Computed values

formula; space group; method; remark; result; expt.
orthorhombic Ge2Sb; Cmcm; r2SCAN; -; "calculated density 5.37 g/cc; signed distance to the hull of all other phases (positive above) 141 meV/atom; cohesive energy per atom 3.29 eV/atom; N(EF) 0.18 per eV per atom"; -
tetragonal CaP2Si; P41212; HSE06; -; calculated minimum direct band gap 1.72 eV; -
2H-VS2; P63/mmc; r2SCAN; -; calculated minimum direct band gap 0.77 eV; -
monoclinic Ag2NiO2; C2/m; r2SCAN; the magnetic order is undecided; "maximum local moment m_max 0.88 μB; μ0M 0.00 T; spin polarization ratio at the Fermi energy (absolute value) 0.00 %; ferromagnetic stabilization energy relative to the lowest competing magnetic order 0.0 meV per magnetic atom"; -
Ta7Se2S; Cm; r2SCAN+rVV10; -; ΔEf -0.5 eV/atom; -
NiZr2Te2; P-3m1; LDA; -; net spin moment 0.0 μB/atom; -
orthorhombic AlGaOs; Fdd2; r2SCAN; -; "modulus of rigidity 120 GPa; elastic modulus (E) 302 GPa"; -
rocksalt lanthanum monotelluride; Fm-3m; r2SCAN+rVV10; -; "mean surface energy of the equilibrium morphology 0.57 J/m2; surface area fraction of the dominant form on the equilibrium crystal shape 100 %; flatness of the Wulff polyhedron 1; elongation of the Wulff polyhedron 1; Wulff crystal sphericity 0.81; E_f of a 5 nm nanoparticle -1.665 eV/atom"; -
rhombohedral CuAsF6 (copper(I) hexafluoroarsenate); R-3; r2SCAN; -; compression modulus 18 GPa; -
trigonal BiGeO6Sb; P312; r2SCAN; -; "calculated density 7.23 g/cc; cohesive energy per atom 4.47 eV/atom"; -
HgBe4Te5; C2; r2SCAN; -; ΔEf -0.4 eV/atom; -
trigonal SSeSn; P3m1; HSE06; -; "calculated minimum direct band gap 2.18 eV; calculated band gap with SOC 1.52 eV"; SSeSn (alloy, P-3m1): band gap = 1.59 eV (nanostructure, diffuse reflectance)